Task: estimate the DFT (PBEsol) result for In2AlP2As [Imm2] (-3% uniaxial strain along [010]) (remark: doubtful).
Answer: average electronic part of the relative permittivity 10.83 and isotropically averaged refractive index n(λ → ∞) 3.291

Task: estimate the r2SCAN meta-GGA result for Ge₅HfN₈ [Pm].
Answer: average electronic part of the relative permittivity 5.241

Q: What does DFT (PBE) give for B4 zinc monoxide (-2% [0001] uniaxial strain) (remark: doubtful)?
A: The average electronic part of the relative permittivity is 5.441.
In experiments on unstrained ZnO (P63mc), the electronic permittivity is 3.72.

Q: What does PBE+D3(BJ) give for AlBNP [P6̄m2] (under +4.5% shear between [11̄00] and [112̄0]) (remark: doubtful)?
A: The average electronic part of the relative permittivity is 11.27.

Q: What does DFT (PBE) give for Al3InAs4 [P-43m] (+1% uniaxial strain along [110], other dimensions held) (remark: doubtful)?
A: The average electronic part of the relative permittivity is 10.98 and the isotropically averaged refractive index n(λ → ∞) is 3.314.

Task: estimate the PBE+D3(BJ) result for C₅Si [P3m1].
Answer: average electronic part of the relative permittivity 6.826, isotropically averaged refractive index n(λ → ∞) 2.613 and double refraction (ne − no) -0.022

Q: What does DFT (PBE) give for InBN₂ [P3m1] (remark: doubtful)?
A: The average electronic part of the relative permittivity is 7.749.

Q: What does r2SCAN meta-GGA give for Al₂GaIn₂P₅ [R3m] (+3.6% [11̄00] uniaxial strain) (remark: doubtful)?
A: The average electronic part of the relative permittivity is 8.743 and the isotropically averaged refractive index n(λ → ∞) is 2.957.

Q: What does PBE+D3(BJ)-ATM give for wurtzite MgO [P63mc] (+5.4% shear strain between [1-100] and [0001])?
A: The average electronic part of the relative permittivity is 3.037 and the isotropically averaged refractive index n(λ → ∞) is 1.743.
Experimentally, unstrained MgO (Fm-3m) has an electronic permittivity of 2.95 (table mostly at 300 K) and a refractive index of 1.7366 (at 589 nm, isotropic).

Task: estimate the DFT (PBE) result for magnesium silicon nitride (MgSiN₂) [R3m] (+3% (0001) biaxial strain, out-of-plane dimension fixed) (remark: doubtful).
Answer: average electronic part of the relative permittivity 5.067

Q: What does r2SCAN+D3(BJ)-ATM give for In2GeSiO7 [Cm]?
A: The average electronic part of the relative permittivity is 3.393 and the isotropically averaged refractive index n(λ → ∞) is 1.842.

Task: estimate the DFT (PBE) result for Cd2ZnS2Se [Imm2] (-1.6% biaxial strain in the (010) plane) (remark: doubtful).
Answer: average electronic part of the relative permittivity 6.734 and isotropically averaged refractive index n(λ → ∞) 2.595

Q: What does DFT (PBE) give for AlInN₂ [P3m1] (fixed GaAlN₂ cell) (remark: doubtful)?
A: The average electronic part of the relative permittivity is 5.864 and the isotropically averaged refractive index n(λ → ∞) is 2.421.

Q: What does DFT (PBE) give for cubic boron nitride?
A: The average electronic part of the relative permittivity is 4.535, the isotropically averaged refractive index n(λ → ∞) is 2.130 and the double refraction (ne − no) is 0.000.
As measured, it has an electronic permittivity of 4.5 and a refractive index of 2.1 (zinc blende, 300 K, infrared). As measured, BN (hexagonal layered (hBN), P63/mmc) has a size of the birefringence of 0.9 (single crystal, at 250 nm, optically negative, imaging spectroscopic ellipsometry).

Q: What does DFT (PBEsol) give for lead zirconate titanate 50/50 (Pb₂ZrTiO₆) [I4mm]?
A: The average electronic part of the relative permittivity is 6.872, the isotropically averaged refractive index n(λ → ∞) is 2.622 and the double refraction (ne − no) is -0.061.
When PbZr0.5Ti0.5O3 (alloy, P4mm) is measured, the refractive index is 2.54 (film, ellipsometry at 633 nm). When PbZr0.5Ti0.5O3 (perovskite, P4mm) is measured, the electronic permittivity is 5.64 (film, spectroscopic ellipsometry).

Task: estimate the DFT (PBE) result for BiKTe₂ [R3̄m] (remark: doubtful).
Answer: average electronic part of the relative permittivity 11.40 and isotropically averaged refractive index n(λ → ∞) 3.377